{"compound": "Pt3SSe5", "space_group": "P3m1, #156", "system": "uniaxial strain ∥ [11-20]: -1%", "method": "PBE+D3(BJ)", "volume [Å³ per atom]": 19.3}
{"compound": "Hg3GaN", "space_group": "Pm-3m", "method": "GGA-PBEsol", "volume [Å³ per atom]": 20.6}
{"compound": "W2S3Se", "space_group": "P3m1, #156", "system": "4.5 GPa", "method": "PBE+D3(BJ)", "volume [Å³ per atom]": 16.9}
{"compound": "TaMoN2", "space_group": "P-6m2, #187", "system": "6 GPa", "method": "GGA-PBE", "volume [Å³ per atom]": 10.3}
{"compound": "Cu2ZnSnS4", "space_group": "I-4", "method": "PET-OMat-S (machine-learned potential)", "volume [Å³ per atom]": 20.3, "measured": "volume 20.02 Å³/atom (293 K, diffraction)"}
{"compound": "zinc-blende GaN", "space_group": "F-43m", "system": "at 4 GPa", "method": "GFN1-xTB (tight binding)", "volume [Å³ per atom]": 12.4, "measured": "GaN (P63mc) at ambient pressure: volume 11.52 Å³/atom (diffraction)"}
{"compound": "Sn2GeSi", "space_group": "Pmm2", "method": "GGA-PBE", "volume [Å³ per atom]": 28.8}
{"compound": "WMoSe4", "space_group": "Pmma, #51", "method": "MACE-MPA-0+D3(BJ) (machine-learned potential)", "volume [Å³ per atom]": 20.6}